Computed values

Crystal  Space group  Functional  Isotropic shear modulus [GPa]  Isotropic Young's modulus [GPa]  Isotropic Poisson's ratio  Elastic constant C11 [GPa]  Elastic constant C12 [GPa]  Elastic constant C13 [GPa]  measured
rocksalt lanthanum monotelluride  -  MS2  23.0  61.2  0.329  155  11.9  11.9  -
gupeiite (triiron silicide)  -  revPBE+D3  116  297  0.280  311  182  182  shear modulus = 88 GPa (experimental value quoted from Rausch and Kayser), Young's modulus = 200 GPa (polycrystal, 293 K, flexural resonance), C11 = 232 GPa (single crystal, 293 K, ultrasonic), C12 = 156.27 GPa (DO3)
hcp Hf  P63/mmc  optB86b-vdW  55.7  144  0.290  189  74.7  74.2  shear modulus = 55.8 GPa (hcp), Young's modulus = 139 GPa (294 K), Poisson's ratio = 0.26 (hcp, 298 K), C11 = 181 GPa (hcp, single crystal), C12 = 77.2 GPa (α, hcp, single crystal, 298 K, adiabatic), C13 = 66.1 GPa (single crystal, 300 K)
gamma'-molybdenum monocarbide  -  revPBE  136  357  0.317  502  152  298  MoC (phase not stated): Poisson's ratio = 0.2038 (298 K, sample density 7.60 g/cm3, not fully dense)
rutile cobalt difluoride  -  PBE0  30.7  84.2  0.371  117  107  86.9  shear modulus = 37.71 GPa (rutile, 298 K, Hill average from single-crystal elastic constants, ultrasonic pulse), Poisson's ratio = 0.347 (rutile, 298 K, Hill average from single-crystal elastic constants, ultrasonic pulse)
sphalerite-type cadmium(II) selenide  -  RPBE  14.9  39.6  0.331  50.8  33.1  33.1  CdSe (F-43m): Young's modulus = 53 GPa (film, on GaSb (211)B substrate, nanoindentation); CdSe (P63mc): shear modulus = 15.3 GPa, Poisson's ratio = 0.37
manganese vanadium oxide (MnV$_2$O$_4$)  No. 227  rVV10  31.0  87.8  0.415  198  158  158  -
V2AlC MAX phase  P63/mmc  DFT (PBEsol)  142  338  0.194  361  78.5  109  shear modulus = 116 GPa (polycrystal, ultrasonic speeds of sound), Young's modulus = 277 GPa (polycrystal, sound velocity), Poisson's ratio = 0.2 (211 MAX phase)